Computed values

[r²SCAN+rVV10] SnFBr in C2/m, at 8 GPa: computed band gap = 1.87 eV
[r²SCAN+rVV10+SOC] C3FN in P21/m: computed band gap = 4.67 eV
[SCAN] As1 Ba2 O1 S5 Sc1 in I4mm: computed band gap = 0.00 eV
[hybrid DFT (HSE06)] As3 Ga1 In3 Sb1 in R3m: computed band gap = 0.31 eV
[DD-RSH-CAM] cubic spinel CdIn₂O₄, biaxially strained by -2.4% in the (111) plane: computed band gap = 3.77 eV
[HSE06+D3] CdI2-type SnSe₂, under +3% shear between [112̄0] and [11̄00]: computed band gap = 1.26 eV; vs lab value: unstrained SnSe2 (P-3m1): band gap = 1.0 eV
[HSE06+D3] Cl6 Pd1 S2 in P1̄, 2 GPa: computed band gap = 2.91 eV
[DD-r²SCANH] YAgSn2S4 in P2/m, +2% uniaxial strain along [001]: computed band gap = 1.31 eV
[DFT (PBEsol)] Ag1 Ca2 Cu1 S4 in C2/m: computed band gap = 0.00 eV
[HSEsol+SOC] Ba1 Ni4 Si4 Sr3 in I4mm, 2 GPa: computed band gap = 0.00 eV
[DD-r²SCANH] Cl2 Cs3 F1 in P3̄m1: computed band gap = 8.42 eV
[hybrid DFT (HSE06)] Cu1 Mg1 O2 in Cmme, uniaxial strain ∥ [010]: +1.5%: computed band gap = 0.00 eV
[hybrid DFT (HSE06)] Ra2BaSr3Se6 in Cm: computed band gap = 2.95 eV
[hybrid DFT (HSE06)] Al2 In1 N4 Sc1 in R3̄m, 10 GPa: computed band gap = 2.69 eV
[hybrid DFT (HSE06)] As2 In4 N1 Sb1 in I4̄: computed band gap = 0.00 eV
[HSE03] Ga2 Ge1 N4 Zn1 in I4̄2m: computed band gap = 2.76 eV; vs lab value: Ga2 Ge1 N4 Zn1 (alloy, P63mc): band gap = 3.02 eV
[hybrid DFT (HSE06)] ordered Mg₀.₅Zn₀.₅S in Cm: computed band gap = 3.87 eV
[WC] Ga2 In1 Mn2 in Cmmm (remark: not the ground state): computed band gap = 0.00 eV
[DFT (r2SCAN)] Au2 In2 Sb1 Sn1 in P4̄m2: computed band gap = 0.00 eV
[hybrid DFT (HSE06)] O1 Ti2 Zr1 in Cmmm: computed band gap = 0.00 eV
[evGW0@r²SCAN] ScZn3InO6 in R3m: computed band gap = 3.23 eV
[hybrid DFT (HSE06)] O2 Sc3 Se1 in Immm: computed band gap = 0.00 eV
[r²SCAN-L] S3 Se1 Ta1 Ti1 in P3m1, using the HfTaS₃Se cell parameters: computed band gap = 0.00 eV
[hybrid DFT (HSE06)] Ba2 Ca1 Se3 in P3̄m1, using the Ba₂CaTe₃ cell parameters: computed band gap = 3.05 eV
[hybrid DFT (HSE06)] O6 Ru1 Sr1 Te1 in P312, uniaxial strain ∥ [0001]: -2.4%: computed band gap = 1.90 eV
[hybrid DFT (HSE06)] Li1 Ni4 Sb1 in C2/m: computed band gap = 0.00 eV
[SCAN] Cd1 Mg2 O4 Zn1 in P4̄m2: computed band gap = 1.78 eV
[B1WC] ilmenite TiNiO3 in R-3 (remark: not the ground state): computed band gap = 3.39 eV
[SCAN] Ag1 Sc1 Te2 in P4̄2₁m: computed band gap = 0.53 eV
[SCAN] La3AlC in Pm-3m: computed band gap = 0.00 eV
[DFT (PBEsol)] cubic Rb₂SiF₆: computed band gap = 7.27 eV
[DFT (PBEsol)] Ba1 Na1 O6 Zr2 in P4/mmm: computed band gap = 0.00 eV